| formula | symmetry | case | functional | remark | result | measured |
|---|---|---|---|---|---|---|
| GeS2 | Fdd2 | - | DFT-r2SCAN | - | a-axis lattice constant 11.19 angstrom; b-axis lattice constant 22.71 angstrom; unit cell dimension c 7.921 angstrom | a = 11.66, b = 22.34, c = 6.86 Å (diffraction, on the paper's own axes) |
| TaTi3Ru4Ni4Pt4 | Immm | - | vdW-DF2 | doubtful: it includes the strain energy of another functional's geometry | mixing energy relative to TaRuNiPt and TiRuNiPt in the Pmmm structure -2.415 meV/atom | - |
| Al3HfNiRh2Zr2 | Amm2, orthorhombic | (0 1 0) surface, thickness t = 12.1 Å | r²SCAN+rVV10 | - | work function Φ 3.9 eV | - |
| Ga2In2IrSr | Pmma, orthorhombic | (0 0 1) surface, thickness t = 21.8 Å | DFT-r2SCAN | - | work function Φ 3.1 eV | - |